Calculated properties

| compound | symmetry | system | method | volume [A^3/atom] | experiment |
|---|---|---|---|---|---|
| diindium trioxide (In2O3) | C2/m, No. 12 | - | PET-MAD-S 1.6+D3(BJ) (machine-learned potential) | 12.1 | In2O3 (R-3c): volume = 12.61 Å³/atom (diffraction) |
| Ti2VMo9 | Immm, No. 71 | - | HSE06 hybrid DFT | 15.1 | - |
| cubic perovskite potassium zinc trifluoride | - | under biaxial strain of +1.5% in the (001) plane | r2SCAN meta-GGA | 13.5 | unstrained KZnF3 (Pm-3m): volume = 13.29 Å³/atom (diffraction) |
| ZrSe | P4/nmm, No. 129 | - | SevenNet-l3i5 (machine-learned potential) | 21.4 | - |
| Ag2CdTiS2Te2 | Fmm2, No. 42 | - | r2SCAN meta-GGA | 27.5 | - |
| Mg2LaNbO6 | R3, No. 146 | - | SevenNet-0 (machine-learned potential) | 12.5 | - |
| Mg2Zn3HgO6 | C2, No. 5 | - | PBEsol+D3(BJ) | 10.2 | - |
| LuAlTa2O8 | Imm2 | - | GGA-PBEsol | 11.5 | - |